Computed values

With rVV10, we obtain for ZrSe<sub>2</sub>Cl<sub>2</sub> (space group P-1) a calculated minimum direct band gap of 1.240 eV.
With WC, we obtain for HgCa<sub>2</sub>O<sub>3</sub> (space group R-3m) a calculated minimum direct band gap of 2.495 eV.
With M11-L, we obtain for cubic BAs (space group F-43m) a calculated minimum direct band gap of 3.793 eV. In the lab, BAs (F-43m) shows a smallest direct gap of 4.12 eV (298 K, ellipsometry).
With HSE06, we obtain for B20 RuGe (space group P2<sub>1</sub>3) (+1.5% isotropic strain within the (111) plane) a calculated minimum direct band gap of 0.694 eV, a strain-induced change in total energy of 8.428 meV atom⁻¹ and an average in-plane stress (tensile positive) of 6.243 GPa. When unstrained RuGe (B20 cubic, P213) is measured, the band gap is 0.15 eV (ceramic, electrical resistivity).
With LDA, we obtain for MgCdS2 (space group R3m) a calculated minimum direct band gap of 1.806 eV.
Calculations on Zn<sub>3</sub>CaSeTe<sub>3</sub> (space group R3m) (-1.6% isotropic strain within the (0001) plane) with HSEsol yield a calculated minimum direct band gap of 2.123 eV.
With HISS, we obtain for ZnCu<sub>2</sub>GeSeSTe<sub>2</sub> (space group Cm) (constrained to the Cu<sub>2</sub>ZnSiSeSTe<sub>2</sub> lattice) (remark: doubtful) a calculated minimum direct band gap of 0.937 eV.
Calculations on Zn5Se3STe (space group Cm) (-1% biaxial strain in the (001) plane) with evGW0@r2SCAN yield a calculated minimum direct band gap of 2.425 eV.
Calculations on CaMg2P2 (space group P-3m1) (-2.4% uniaxial strain along [0001]) with HSE06 yield a calculated minimum direct band gap of 3.190 eV.
Calculations on Al<sub>2</sub>Ga<sub>2</sub>BP<sub>5</sub> (space group R3m) (constrained to the Ga<sub>2</sub>Al<sub>2</sub>BAs<sub>5</sub> lattice) with HSE06 yield a calculated minimum direct band gap of 1.307 eV.
With evGW0@r2SCAN, we obtain for Sn<sub>2</sub>O<sub>3</sub> (space group C2/m) (-1% isotropic strain within the (001) plane) a calculated minimum direct band gap of 3.119 eV.
Calculations on BaCu2GeS4 (space group P3121) (-0.8% biaxial strain in the (0001) plane) with HSE06 yield a calculated minimum direct band gap of 2.444 eV. Experimentally, unstrained BaCu2GeS4 (P3121) has a band gap of 2.47 eV (powder).
With HSE06, we obtain for PbO2 (space group Pnnm) a calculated minimum direct band gap of 0.495 eV.
Calculations on Ca<sub>5</sub>Se<sub>4</sub>Te (space group I4/m) ((001) plane strained biaxially by -3%, remaining dimensions unchanged) with PBEsol yield a calculated minimum direct band gap of 2.152 eV.
With evGW0@PBEsol, we obtain for B-V<sub>2</sub>O<sub>5</sub> a calculated minimum direct band gap of 3.338 eV. In experiments on V2O5 (Pmmn), the smallest direct gap is 2.3 eV (powder, diffuse reflectance).
With rVV10, we obtain for TaLi<sub>3</sub>Se<sub>2</sub>Te<sub>2</sub> (space group Cmm2) (+1.5% strain along [010], no Poisson relaxation) a calculated minimum direct band gap of 2.294 eV.